When SrPbO3 (Pnma) is measured, the band gap is 1.76 eV (optical). With HSE12s, we obtain for strontium plumbate (SrPbO3) (No. 140) a calculated minimum direct energy gap of 1.044 eV and a directionally averaged hole effective mass (harmonic mean) of 0.515 m_e.
Calculations on InGa2AlP4 (No. 111) with hybrid DFT (HSE06) yield a calculated minimum direct energy gap of 2.286 eV, a Voigt–Reuss–Hill shear modulus of 48.92 GPa, a Young's modulus (Voigt–Reuss–Hill average) of 122.7 GPa, a C11 of 127.1 GPa, a C12 of 60.26 GPa and a C13 of 60.63 GPa.
Calculations on SrMg2Sb2O8 (P-3) (on the lattice of SrMg2P2O8) with DFT (r2SCAN) yield a calculated minimum direct energy gap of 3.525 eV.
Calculations on Sc2AsPO6 (R3m) with DD-RSH-CAM yield a calculated minimum direct energy gap of 6.315 eV.